{"compound": "Cs2TeI6", "space_group": "Fm-3m", "system": "+0.8% biaxial strain in the (001) plane", "experiment": "unstrained Cs2TeI6 (cubic, Fm-3m): density 4.7 g/cm³", "method": "PBEsol", "density [g/cm³]": 4.867, "mean distance to the nearest neighbour [Å]": 3.193, "shortest distance from Te to its first shell of neighbours [Å]": 2.931, "longest distance from Te to its first shell of neighbours [Å]": 2.935, "strain normal to the (001) plane [%]": -0.837}
{"compound": "ordered Ga₀.₅Al₀.₅Sb", "space_group": "P4̄m2", "system": "+1.2% biaxial strain in the (001) plane", "method": "r²SCAN", "hole mass (harmonic mean over directions) [m_e]": 0.121, "energy relative to the unstrained cell [meV/atom]": 2.217, "mean in-plane stress, positive in tension [GPa]": 1.025}
{"compound": "CaGaGeH", "space_group": "P3m1", "experiment": "a = 4.151, c = 4.8 Å (diffraction)", "method": "PBEsol", "lattice constant a [Å]": 4.102, "lattice constant c [Å]": 4.659, "density [g/cm³]": 4.486, "mean distance to the nearest neighbour [Å]": 2.078}
{"compound": "TaAg₃", "space_group": "Pm3̄m", "method": "r²SCAN", "lowest optical phonon at the zone centre (negative if imaginary) [cm⁻¹]": 65.04}